Computed values

Calculations on Sr2WO5 (Pnma) ((001) in-plane biaxial strain of +3%) with GGA-PBE yield an E_strain of 8.552 meV atom⁻¹ and an average in-plane stress (tensile positive) of 2.785 GPa.

With HSE, we obtain for Li2CuI3 (P-3m1) a calculated E_gap of 2.67 eV.

With r²SCAN, we obtain for ordered GeS0.5Te0.5 (Cm) ((001) in-plane biaxial strain of +1%) a lattice constant b of 4.042 Å, a c of 13.21 Å, a density ρ of 5.053 g/cm^3, a mean NN distance of 2.579 Å, a distance from tellurium to the closest atom in its first coordination shell of 2.782 Å and a longest Te bond length in the first coordination shell of 3.365 Å.

With GGA-PBEsol, we obtain for ScP2S4I (P4/mmm) (at 4.5 GPa) a calculated E_gap of 0.00 eV.

Calculations on Mg2PdAl (F-43m) with PET-MAD-S 1.6 (machine-learned potential) yield a Voigt–Reuss–Hill shear modulus of 33.69 GPa, an E_VRH of 88.68 GPa, an elastic stiffness coefficient c11 of 95.07 GPa, an elastic stiffness coefficient c12 of 73.00 GPa, an elastic stiffness coefficient c44 of 67.98 GPa and a Voigt-Reuss-Hill Poisson ratio ν_VRH of 0.316.

Calculations on ordered Ge0.5Si2.5N4 (Pm) ((010) in-plane biaxial strain of +1.2%) with GFN1-xTB (tight binding) yield a directionally averaged hole effective mass (harmonic mean) of 1.898 m_0, an E_strain of 3.935 meV atom⁻¹ and an average in-plane stress (tensile positive) of 4.483 GPa.

Calculations on MnGa2O4 (Fd-3m) (+3% uniaxial strain along [110], other dimensions held) with GGA-PBEsol yield a maximum local spin moment of 4.355 μB, an E_strain of 7.525 meV atom⁻¹ and a uniaxial stress (tension positive) of 7.773 GPa. As measured, unstrained MnGa2O4 (cubic, Fd-3m) has an ordered moment of 3.6 μB (for Mn, 4.2 K).

With PBE0@PBE, we obtain for monoclinic Na2CO3 ((001) in-plane biaxial strain of +1.2%) a calculated E_gap of 6.43 eV.

With GGA-PBE, we obtain for Ni4Au2Ge7 (C2/m) an a of 13.59 Å, a lattice constant b of 3.930 Å, a c of 8.428 Å and a conventional unit-cell parameter β of 111.2 degrees.

With DFT-LDA, we obtain for WC-type TaAs a lowest Γ-point phonon frequency excluding acoustic modes (imaginary reported as negative) of 252.4 cm^-1.

With GW (G0W0@PBE), we obtain for ScIn2GaO6 (P-6m2) (at 8 GPa) a calculated E_gap of 3.29 eV.

Calculations on Cu3Au-type MnNi3 ((001) in-plane biaxial strain of -2.25%) with DFT-LDA yield a total magnetic moment per atom of 1.20 μB/atom. As measured, unstrained Ni0.75Mn0.25 (Pm-3m) has a saturation moment per atom of 1.02 μB (atomically ordered).

With GGA-PBEsol, we obtain for ordered Hf0.2Zr0.4Ti0.4N (Immm) ((001) in-plane biaxial strain of -0.5%) an average volume per atom of 10.7 Å³ per atom.

With PET-MAD-S 1.6+D3(BJ) (machine-learned potential), we obtain for ScAgBr4 (P2/m) (-0.8% uniaxial strain along [001]) an average volume per atom of 28.2 Å³ per atom.

With PET-OMat-S (machine-learned potential), we obtain for PdCoSi (P-62m) a lowest Γ-point phonon frequency excluding acoustic modes (imaginary reported as negative) of 104.5 cm^-1.

With RPBE, we obtain for a sheet of GeTe (-3% biaxial strain in its plane) an IP of 3.87 eV.

With GGA-PBE, we obtain for ordered Si0.5Sn0.5 (P-3m1) (remark: without LO-TO splitting) a highest phonon wavenumber at q = 0 (without LO–TO splitting) of 368 cm^-1.

With GGA-PBE, we obtain for α-Ta a B0 of 191 GPa. Experiment gives it a bulk modulus of 196 GPa (single crystal, 298 K, ultrasonic pulse superposition).

With GGA-PBEsol, we obtain for NiCu3 (R-3m) ((0001) in-plane biaxial strain of +2%) an average volume per atom of 11.3 Å³ per atom.

With DFT-LDA, we obtain for MnP-type NiGe a formation energy of -0.31 eV atom⁻¹.

Calculations on Mg2ScTaO6 (Pmm2) with GGA-PBE yield an average volume per atom of 14.1 Å³ per atom.

With rev-vdW-DF2, we obtain for Pt2InP (Pmn21) an average volume per atom of 17.4 Å³ per atom.

With r²SCAN, we obtain for Ti4PtAl7 (Pmmm) a density of states N(E) averaged over approximately EF ± 0.4 eV of 0.511 states/eV per atom.

Calculations on MgLu (Pm-3m) with r²SCAN (remark: without LO-TO splitting) yield a highest phonon wavenumber at q = 0 (without LO–TO splitting) of 235 cm^-1.

Calculations on MAB phase Mo2AlB2 (Cmmm) with GGA-PBEsol yield a formation energy of -0.50 eV atom⁻¹.

With GGA-PBEsol, we obtain for NaSc2FeO6 (R-3) a maximum local spin moment of 2.296 μB.

With GGA-PBEsol, we obtain for Ba2TiRuO6 (P4/mmm) ((001) in-plane biaxial strain of -1%) (remark: doubtful) a maximum local spin moment of 0.190 μB.

Calculations on ordered Al0.75In0.25As (P-43m) (lattice parameters set to InGa3As4 values) with GFN1-xTB (tight binding) yield a lowest Γ-point phonon frequency excluding acoustic modes (imaginary reported as negative) of 35.85 cm^-1.

Calculations on YHfCoNi (Pmc21) (uniaxial strain ∥ [100]: +1.6%) with SCAN yield a density of states N(E) averaged over approximately EF ± 0.2 eV of 0.709 states/eV per atom.

With PET-MAD-S 1.6 (machine-learned potential), we obtain for Zr4Ta3N7 (C2/m) a B0 of 230 GPa.

Calculations on SiO2 (P6222) ((10-10) in-plane biaxial strain of +1.2%) with non-SCC DFTB (tight binding) yield an E_strain of 2.507 meV atom⁻¹ and an average in-plane stress (tensile positive) of 2.587 GPa.

Calculations on TaWSSe3 (P3m1) ((11-20) in-plane biaxial strain of -1.2%) with rVV10 yield an average volume per atom of 20.9 Å³ per atom.